Formula  Symmetry  System  Theory  Remark  Highest-frequency Γ mode without LO–TO splitting [cm^-1]  experimental value
SnBi2Sb2Te7  P-3m1, no. 164  pressure: 1.5 GPa  PET-OMat-S+D3(BJ) (machine-learned potential)  without LO-TO splitting  165  -
TiNbMo2  Imm2, no. 44  -  PET-OMat-S (machine-learned potential)  without LO-TO splitting  248  -
LiCu6Cd  P4/mmm  -  AM05  doubtful: it relaxed to a cell whose proportions differ from the given one's by over 8%; without LO-TO splitting  451  -
ordered CaZr0.5Ti0.5O3  P4/mmm, no. 123  -  SevenNet-0 (machine-learned potential)  without LO-TO splitting  801  -
ordered Sn0.5Si0.5O2  I-4, no. 82  -  PBEsol  without LO-TO splitting  932  -
NbMn2Al  Fm-3m, no. 225  at the lattice parameters of VMn2Al  SevenNet-l3i5 (machine-learned potential)  without LO-TO splitting  400  -
Mg2CdBiCl3  P4/mmm  -  PET-OMAD-S (machine-learned potential)  without LO-TO splitting  291  -
VSnS4  Cmmm  -  SevenNet-0 (machine-learned potential)  without LO-TO splitting  328  -
ordered Sc0.4Ga0.2Al0.4N  R-3m, no. 166  -  PET-MAD-S 1.6+D3(BJ) (machine-learned potential)  without LO-TO splitting  758  -
B1 titanium carbide  -  -  GFN1-xTB (tight binding)  without LO-TO splitting  380  -
GeS2  Pa-3  -  PET-MAD-S 1.6 (machine-learned potential)  without LO-TO splitting  301  -
Sn2TiSiO8  I-4m2  -  SevenNet-l3i5 (machine-learned potential)  without LO-TO splitting  913  -
KBiHf2O6  P4/mmm, no. 123  -  MACE-MPA-0 (machine-learned potential)  without LO-TO splitting  772  -
B2NP  R3m, no. 160  +2% (0001) biaxial strain  r2SCAN  without LO-TO splitting  975  -
MnCoPt3Ni3  P-4m2  -  SevenNet-l3i5 (machine-learned potential)  without LO-TO splitting  254  -
YLuF6  P2/m, no. 10  -  PBEsol  without LO-TO splitting  460  -
Cs2LiSbI6  Fm-3m, no. 225  pressure: 3 GPa  WC  without LO-TO splitting  313  -
LaAl2GaO6  R3, no. 146  -  PBEsol  without LO-TO splitting  723  -
GaAlNSb  P-6m2, no. 187  -  PET-OMAD-S (machine-learned potential)  without LO-TO splitting  445  -
ordered Hf0.2Ti0.8N  C2/m, no. 12  -  SevenNet-l3i5 (machine-learned potential)  without LO-TO splitting  575  -
rock-salt zinc oxide  -  +1% (111) biaxial strain  PBE  without LO-TO splitting  199  unstrained ZnO (P63mc): highest zone-centre phonon 551.7 cm⁻¹ (single crystal, 10 K, inelastic neutron scattering)
ordered Ta0.5Nb0.5N  P-6m2, no. 187  -  optB88-vdW  without LO-TO splitting  604  -
GeSc2Sb2Te7  P3m1, no. 156  -  rVV10  without LO-TO splitting  228  -
α-sodium hydroxide  -  -4.5% [010] uniaxial strain, lateral dimensions fixed  PBE  without LO-TO splitting  3711  -